Calculated properties

We ran r2SCAN+U on Sr3LaCo2Fe2O12 (R3, rhombohedral) and found that its formation energy is -2.23 eV per atom.
When PdS2Cl6 (P-1, triclinic) is calculated with r2SCAN+rVV10, the volume is 24.9 Å³ per atom.
We ran PBE on La3Zn11 (Immm) and found that its magnetic moment is 0.00 μB per atom.
When RbOsO3 (P-6m2) is calculated with r2SCAN, the magnetic moment is 0.00 μB per atom.
When AgAlS2 (Pmc21) is calculated with HSE06, the formation energy is -0.89 eV per atom.
We ran PBE on Heusler TmAu2In (remark: 4f moments left out) and found that its magnetic moment is 0.00 μB per atom.
When Li2ZnF4 (Fd-3m, cubic) is calculated with HSE06, the theoretical band gap is 7.57 eV.
When Sc3HfP (Pbcm, orthorhombic) is calculated with r2SCAN, the volume is 21.2 Å³ per atom.
When Cs2BaTe2 (P-3m1, trigonal) is calculated with r2SCAN, the volume is 50.9 Å³ per atom.
When CsZnGaF6 (Imma, orthorhombic) is calculated with PBE, the volume is 16.1 Å³ per atom.
When MoN2H2 (I-42d) is calculated with r2SCAN, the density is 3.98 g/cm³, the cohesive energy is 4.02 eV/atom and the states at Fermi level is 0.17 per eV per atom.
We ran r2SCAN on BaZnSn (P6_3/mmc, hexagonal) and found that its formation energy is -0.64 eV per atom.
When BaCuZnAs2 (P4/nmm, tetragonal) is calculated with r2SCAN, the bulk modulus is 58 GPa.
We ran HSEsol on SrAu2SnSe4 (I222, orthorhombic) and found that its volume is 27.6 Å³ per atom.
We ran a Pourbaix diagram (r2SCAN+rVV10, with tabulated energies of ions and oxides) on Co2O2(SO4)·3H2O (Cc, monoclinic) (pH: 0) and found that its driving force to decompose in water at pH 0 and 1.23 V is 0.13 eV per atom, its share of its atoms other than O and H that dissolve or leave as gas at pH 0 and 1.23 V is 100 % and its volume of the solids with oxygen that it turns into at pH 0 and 1.23 V, over its own is 0.0.
When KMn3O4 (I-4) (transition: Curie) is calculated with r2SCAN+U fit to orders, the Curie-Weiss temperature by the fit to orders is -388 K and the magnon bandwidth by the fit to orders is 43 meV.
We ran r2SCAN+rVV10 on Mg2AlV2O6 (C2/m, monoclinic) and found that its largest atomic moment is 1.84 μB, its magnetisation is 0.00 T, its size of the spin polarisation at Fermi level is 0.0 % and its lead of parallel spins over the best other order is -41.6 meV per magnetic atom.
When Se (P3_121, trigonal) is calculated with HSE06, the theoretical band gap is 0.00 eV. Measurements on Se (hexagonal selenium, P3121) find a band gap of 1.8 eV (quoted experimental value).
We ran r2SCAN+rVV10 on MoOF3 (P42/mnm) (remark: the magnetic order is undecided) and found that its magnetic moment is 0.20 μB per atom.
We ran PBE0 on manganosite (MnO) and found that its magnetic moment is 0.00 μB per atom.
We ran DD-RSH-CAM with spin-orbit coupling on K2PbCl6 (P2_1/c, monoclinic) and found that its theoretical band gap is 5.04 eV.
We ran PBE on TbNiGe2 (Cmcm, orthorhombic) and found that its density is 8.34 g/cm³, its energy above competing phases is -14 meV/atom and its states at Fermi level is 0.41 per eV per atom.
When Mn4Bi3Sb (P-6m2, hexagonal) is calculated with r2SCAN, the volume is 23.7 Å³ per atom.
We ran r2SCAN+U on SrLaCoO4 (C2) and found that its energy above competing phases is 7 meV/atom.
We ran r2SCAN0 on BaSiF6 (R-3m, rhombohedral) and found that its volume is 12.9 Å³ per atom. Experiment gives BaSiF6 (R-3m) a volume of 13.08 Å³/atom (diffraction).
We ran r2SCAN+rVV10 on Zr2AlN (P-3m1, trigonal) and found that its theoretical band gap is 0.00 eV.
When BaCuF4 (Cmc21) is calculated with r2SCAN, the volume is 14.4 Å³ per atom. Experimentally, BaCuF4 (Cmc21) has a volume of 14.46 Å³/atom (diffraction).
When Mg5Cr2O7 (P3m1, trigonal) is calculated with r2SCAN+U, the volume is 10.0 Å³ per atom.
We ran r2SCAN+rVV10 on Ca3BiI3 (Pm-3m, cubic) and found that its volume is 36.8 Å³ per atom.
We ran r2SCAN on LiAgO2 (F222, orthorhombic) and found that its density is 5.52 g/cm³ and its cohesive energy is 3.39 eV/atom.
When TlYb2F6 (I-42m, tetragonal) is calculated with r2SCAN, the largest atomic moment is 0.50 μB, the magnetisation is 0.07 T, the size of the spin polarisation at Fermi level is 100 % and the lead of parallel spins over the best other order is 0.0 meV per magnetic atom.
When Y2Au4ZnIn (R-3m, rhombohedral) is calculated with r2SCAN, the formation energy is -0.71 eV per atom.